CdI2-type ZrTe2 by LDA -> calculated electronic band gap 0.0 eV
Sr2AgCd (Amm2) by r2SCAN -> density of states N(E) averaged over approximately EF ± 0.2 eV 0.683 states/eV per atom, Fermi-surface average of vF 4.510 10⁵ m/s
Au4Pb4Bi3Sb (P-43m) by SCAN (remark: doubtful) -> density of states N(E) averaged over approximately EF ± 0.4 eV 0.336 states/eV per atom
InTe (P-3m1) by AFQMC -> crystal binding energy relative to isolated atoms 2.912 eV per atom
ordered Sn0.25Si0.25Ge0.5 (P-4m2) by HSE06 -> calculated electronic band gap 0.6 eV
Rb4HCl2Br (P2/m), [100] axis strained uniaxially by +1% by rev-vdW-DF2 -> V/N 36 Å³/atom
HgI2 (Cmc21), at 2 GPa by HSE06+D3 -> a-axis length 4.363 angstrom, cell length b 7.410 angstrom, c lattice constant 13.27 angstrom, density 7.037 g cm⁻³, nearest-neighbor distance averaged over all atoms 2.657 angstrom, minimum first-shell coordination distance d_min of I 2.657 angstrom; vs observed: HgI2 (Cmc21): a = 4.734, b = 7.408, c = 13.943 Å (diffraction, on the paper's own axes); HgI2 (β, orthorhombic, Cmc21) at ambient pressure: density 6.09 g/cm³
Ti2TaMo3 (Cmm2) by HSE06 -> calculated electronic band gap 0.0 eV
ZrAl2Ga (I4/mmm) by r2SCAN -> density of states N(E) averaged over approximately EF ± 0.2 eV 0.287 states/eV per atom, Fermi-surface average of vF 7.267 10⁵ m/s, isotropic shear modulus μ (Hill approximation) 86.47 GPa, isotropic Young's modulus in the Voigt–Reuss–Hill (VRH) scheme 205.9 GPa, stiffness matrix element C11 198.6 GPa, stiffness matrix element C12 106.2 GPa
ordered Cd0.75Hg0.25S0.5Te0.5 (R3m) by HSE06 -> CBM effective mass 0.09 m₀
ZrReSn2S8 (C2/m) by PET-MAD-S 1.6 (machine-learned potential) -> ΔHf -0.8 eV per atom
Ti6Mo2Cu3Ni (I4mm) by r²SCAN+rVV10 (remark: doubtful: the cell and its end members may not have kept one structure) -> enthalpy of mixing ΔH_mix from the P4/mmm end members Ti3MoCu2 and Ti3MoNi2 2.148 meV per atom
CaInSCl (R3m) by r²SCAN+rVV10 -> lowest q = 0 optical phonon frequency ν_opt (minus sign if imaginary) 61.36 cm^-1
IrNiCuAl (F-43m) by RPA@r²SCAN -> ΔHf -0.4 eV per atom
ordered Al0.8Ga0.2N (Immm), ε_biax = -3.6% in the (001) plane by PBEsol -> strain energy 48.12 meV per atom, mean in-plane stress σ∥ (positive = tensile) -26.68 GPa
ordered In0.2Ga0.8P0.6As0.4 (R3m), [11-20] axis strained uniaxially by +1.5% by HSE06 -> calculated minimum direct band gap 1.490 eV, strain energy 1.887 meV per atom, longitudinal stress in uniaxial tension (+) or compression (−) 1.785 GPa